Q: What does vdW-DF-C09 give for GeSi$_3$C$_3$Sn (space group Cm) (remark: doubtful: it includes the strain energy of another functional's geometry)?
A: The formation enthalpy is 0.27 eV atom⁻¹.

Task: estimate the LDA result for Ag$_2$NiSn (space group P4/nmm).
Answer: near-Fermi-level density of states (DOS, window half-width ≈ 0.4 eV) 0.460 states/eV per atom

Q: What does HSEsol give for a (11$\bar{2}$0)-oriented wurtzite indium(III) nitride surface (5.4 Å film)?
A: The EA is 4.78 eV.
Experiment gives InN (P63mc) an electron affinity of 5.7 eV.

Task: estimate the r²SCAN result for a freestanding sheet of PtS$_2$ (platinum(IV) sulfide) (space group P$\bar{3}$m1) (1 layer).
Answer: calculated VBM–CBM gap 2.02 eV
In experiments on PtS2 (1T layered, P-3m1), the band gap is 1.03 eV (few layers, film, 3.8 nm, 77 K, STS).

Q: What does PET-MAD-S 1.6 (machine-learned potential) give for Ba3SrSi4N8 (space group Cm)?
A: The VRH shear modulus G is 34.40 GPa, the VRH Young's modulus is 92.58 GPa, the highest phonon frequency at q = 0 for the cell used in the calculation is 1082 1/cm, the ΔH$_{mix}$ relative to BaSiN$_2$ (Cmce) and SrSiN$_2$ (Cmce) is 8.482 meV/atom, the Poisson's ratio (Hill) is 0.346 and the polycrystalline longitudinal elastic wave velocity v$_l$ is 5.380 km/s.

Task: estimate the GGA-PBEsol result for a slab cut parallel to the (001) plane of In (indium) (about 13 Å thick, with Zn for the outermost In).
Answer: ⟨d$_{NN}$⟩ 2.881 Å, vertical height h between the lowest and highest atoms 8.858 Å and nearest-neighbor distance between a substituted site and the rest of the film 2.860 Å

Task: estimate the PET-OMat-S+D3(BJ) (machine-learned potential) result for the (010) surface of Sr2HfO4 (space group Pbam) (10.3 Å film).
Answer: E$_{surf}$ 1.42 J/m²

Q: What does LAK give for a neutral Mg vacancy (site 2 of 2) in Mg (space group R-3m) (27-atom cell, from the pure elements) (remark: doubtful: it includes the strain energy of another functional's geometry)?
A: The ΔE$_f$ is 1.03 eV.

Q: What does GGA-PBE give for a (001)-oriented Hf$_3$S$_4$ surface (space group C2/m) (5.6 Å film)?
A: The near-Fermi-level density of states (DOS, window half-width ≈ 0.2 eV) is 0.353 states/eV per atom.

Q: What does GGA-PBEsol give for the (11-20) surface of Ca2N (space group R-3m) (3.6 Å film)?
A: The E$_{surf}$ is 0.67 J/m².

Q: What does GGA-PBE give for the point defect Co$_{\mathrm{In}}$ in spinel iron thioindate (12.5% Co)?
A: The a-axis length is 10.52 Å, the mean dopant–neighbour distance over the 6 closest atoms is 2.366 Å and the relative variation of the volume per atom is -4.139 %.

Task: estimate the HSE06@PBE result for Al$_4$SbPAs$_2$ (space group Pm).
Answer: calculated VBM–CBM gap 1.31 eV

Task: estimate the GGA-PBE result for a (11$\bar{2}$0)-oriented In$_2$PSb surface (space group P3m1) (4.4 Å film).
Answer: ⟨d$_{NN}$⟩ 2.594 Å, slab thickness between the outermost nuclei 3.211 Å and minimum interatomic distance 2.517 Å

Q: What does GGA-PBE give for a slab cut parallel to the (110) plane of TaC (tantalum monocarbide) (about 9 Å thick)?
A: The vacuum work function is 3.98 eV.

Q: What does GGA-PBEsol give for the neutral point defect V$_{\mathrm{Cu}}$ in Be$_4$CuCd (space group F$\bar{4}$3m) (24-atom cell) (remark: doubtful)?
A: The near-Fermi-level density of states (DOS, window half-width ≈ 0.4 eV) is 0.149 states/eV per atom.

Task: estimate the GGA-PBEsol result for the neutral point defect V$_{\mathrm{Y}}$ (site 2 of 2) in Y$_2$TaNbO$_8$ (space group C2) (24-atom cell) (remark: doubtful: the moment doesn't fit the electron count, so bands are partly filled on this k-mesh).
Answer: calculated max. energy gap near E$_F$ 3.479 eV and calculated HOMO-LUMO energy gap ΔE$_{HL}$ 0.000 eV

Q: What does RPBE give for a (100)-oriented SnSi$_2$ surface (space group I$\bar{4}$m2) (8.3 Å film, hydrogen-capped)?
A: The calculated minimum vertical band gap is 0.866 eV.

Q: What does PET-OMat-S (machine-learned potential) give for the (11-20) surface of Zn5SSe4 (space group R3m) (8.0 Å film)?
A: The E$_{surf}$ is 0.30 J/m².

Task: estimate the GGA-PBEsol result for a (100)-oriented MnVO$_4$ surface (space group Cmmm) (6.3 Å film).
Answer: net magnetic moment μ 0.60 Bohr magnetons per atom

Q: What does HSE give for a freestanding sheet of WSeTe (space group P6$_3$mc) (2 layers)?
A: The calculated VBM–CBM gap is 1.24 eV.

Task: estimate the GGA-PBEsol result for a (10$\bar{1}$0)-oriented ZrTiN$_2$ surface (space group R$\bar{3}$m) (4.5 Å film) (remark: doubtful: it includes the strain energy of another functional's geometry).
Answer: E$_{surf}$ 3.05 J/m²

Task: estimate the r2SCAN+D3(BJ) result for the point defect Ga$_{\mathrm{Sn}}$ in SnPtS$_2$Se$_2$ (space group P3m1) (1 in 4) (remark: doubtful).
Answer: total spin moment per cell 0.218 μ_B and maximum site-projected spin moment 0.018 μ_B

Q: What does SCAN give for a sheet of AgSbBr4 (space group P2/m) (3 layers) (remark: doubtful)?
A: The hole eff. mass (directional harmonic avg.) is 1.549 m_e.

Task: estimate the GGA-PBE result for the (11-20) surface of CsNaCl2 (space group R-3m) (11.1 Å film).
Answer: ⟨d$_{NN}$⟩ 2.934 Å, slab thickness between the outermost nuclei 9.748 Å and minimum interatomic distance 2.705 Å

Q: What does r²SCAN give for Cd$_2$V$_2$O$_7$ (cadmium pyrovanadate) (space group C2/m)?
A: The atomic volume is 14.1 Å^3/atom.
Experimentally, Cd2V2O7 (P-1) has a volume of 12.79 Å³/atom (296 K, diffraction).

Task: estimate the GGA-PBEsol result for InAlSbAs (space group P3m1).
Answer: atomic volume 28.6 Å^3/atom

Task: estimate the HSE06@PBE result for GeSiO$_4$ (space group Cmmm) (under +2% of biaxial strain in the (001) plane ({001} on the underlying tetragonal axes)).
Answer: calculated max. energy gap near E$_F$ 4.661 eV and calculated HOMO-LUMO energy gap ΔE$_{HL}$ 4.661 eV

Q: What does LDA give for ZnCd$_3$Te$_4$ (space group P$\bar{4}$3m)?
A: The atomic volume is 31.5 Å^3/atom.

Task: estimate the GGA-PBEsol result for a neutral H interstitial in AlB2-type MnB2 (space group P6/mmm) (24-atom cell, Mn-rich).
Answer: ΔE$_f$ 2.00 eV

Task: estimate the GGA-PBE result for the (110) surface of zinc-blende SiGe (space group F-43m) (9.9 Å film, hydrogen-capped).
Answer: ionization potential 4.55 eV

Q: What does LDA give for Ga3SbS4 (space group I4/mmm) (remark: doubtful)?
A: The near-Fermi-level density of states (DOS, window half-width ≈ 0.2 eV) is 0.461 states/eV per atom.

Task: estimate the SevenNet-0 (machine-learned potential) result for Hf$_2$Zr$_4$C$_3$N$_3$ (space group C2/m).
Answer: K$_0$ 241 GPa